DFT results

Calculations on Mo in Im-3m (-2.25% biaxial strain in the (111) plane) with PET-MAD-S 1.6 (machine-learned potential) yield a V/N of 15.4 A^3/atom. Experimentally, unstrained Mo (Im-3m) has a volume of 15.58 Å³/atom (diffraction). Calculations on Ba2RhPdSn4 in Amm2 with BEEF-vdW yield a V/N of 28.1 A^3/atom. Calculations on Ag5Al4 in Immm (+1.2% biaxial strain in the (010) plane) with r2SCAN meta-GGA yield a V/N of 16.5 A^3/atom. Calculations on HfNi2Si2 in I4/mmm with DFT-LDA yield a V/N of 12.9 A^3/atom. Calculations on Sc2W2BC2 in P1 (biaxial ε_∥ = +0.8%, (001) plane) with r2SCAN meta-GGA yield a V/N of 13.5 A^3/atom. Calculations on CdHgZn2S4 in I-42m with PET-MAD-S 1.6 (machine-learned potential) yield a V/N of 22.5 A^3/atom. Calculations on ordered PbS0.25Te0.75 in P4/mmm with GFN1-xTB (tight binding) yield a V/N of 28.6 A^3/atom. With MACE-MPA-0 (machine-learned potential), we obtain for La2Cu2O5 in Pbam (biaxial ε_∥ = -1.2%, (001) plane) a V/N of 12.4 A^3/atom. In the lab, unstrained La2Cu2O5 (Pbam) shows a volume of 12.52 Å³/atom (296 K, diffraction). Calculations on Sn5Ge6C in Pm with HSE06 hybrid DFT yield a V/N of 25.3 A^3/atom. With HSE12, we obtain for NiZnAs in F-43m a V/N of 14.6 A^3/atom. With SevenNet-l3i5 (machine-learned potential), we obtain for BaAu2Ge in P63/mmc a V/N of 26.6 A^3/atom. With optB88-vdW, we obtain for D022 ZrAl3 a V/N of 18.0 A^3/atom.